1. SrH4O3 [Pmc21]: PBE+D3(BJ) d_max from H to its first coordination shell 1.016 Å
2. HfSn2GeN4 [Cm], +0.75% uniaxial strain along [100]: PET-OMat-S (machine-learned potential) V/N 15.9 Å3/atom
3. ordered Hf0.5Zr0.5Br2Cl2 [P2], +3% uniaxial strain along [100], other dimensions held: PBE+D3(BJ) strain energy E_s 2.475 meV atom⁻¹, axial stress under uniaxial loading (tensile positive) 0.954 GPa
4. nickel copper antimonide (NiCu8Sb3) [I-4m2], -0.5% uniaxial strain along [001]: DFT-PBEsol lattice constant a 3.831 Å, lattice parameter c 22.84 Å, crystallographic density D_x 9.241 g/cc, avg. NN distance r_NN 2.675 Å, min. Sb–1NN distance 2.642 Å, d_max from Sb to its first coordination shell 2.732 Å
5. VNbO4 [P-4m2]: DFT-PBEsol density of states within about 0.2 eV of the Fermi energy 0.328 states/eV per atom, spin polarization ratio near the Fermi energy 84.24 %, highest spin magnetic moment among all atomic sites 1.700 μB
6. AlBaBO3F2 [P-62c], -0.5% biaxial strain in the (0001) plane: DFT-PBEsol m_e* 0.45 m₀
7. lead hafnium oxide (Pb3Hf2O7) [I4/mmm]: DFT-PBEsol directionally averaged hole effective mass (harmonic mean) 0.523 m₀
8. magnesium germanium nitride (MgGeN2) [P3m1], -0.8% uniaxial strain along [0001]: r²SCAN+D3(BJ) strain energy E_s 0.697 meV atom⁻¹, axial stress under uniaxial loading (tensile positive) -2.169 GPa
9. δ′-NbN [P63/mmc]: DFT-PBEsol wavenumber of the lowest-lying optical phonon at the Brillouin zone centre (negative if imaginary) 176.6 cm^-1
10. IrPS [Pmn21]: DFT-PBE V/N 15.8 Å3/atom
11. silica (SiO2) [Ama2]: MACE-MPA-0 (machine-learned potential) V/N 15.9 Å3/atom; vs experiment: SiO2 (P3121): volume 12.58 Å³/atom (diffraction)
12. AgGaOSe [Pmm2], at 2 GPa: PBE+D4 computed band-gap energy 0.00 eV
13. ω-titanium, +3% biaxial strain in the (10-10) plane, other dimensions held: DFT-PBE (remark: without LO-TO splitting) highest-frequency Γ mode without LO–TO splitting 201 cm^-1
14. ordered Ga0.5Al0.5As0.5Sb0.5 [P3m1], at 1 GPa: rSCAN computed minimum direct energy gap 0.706 eV
15. ZrMoS4 [P-6m2], -2.4% biaxial strain in the (0001) plane, other dimensions held: DFT (LDA) wavenumber of the lowest-lying optical phonon at the Brillouin zone centre (negative if imaginary) 27.90 cm^-1
16. lanthanum yttrium aluminum oxide (La2YAl3O9) [P-3m1]: DFT-PBE (remark: without LO-TO splitting) highest-frequency Γ mode without LO–TO splitting 784 cm^-1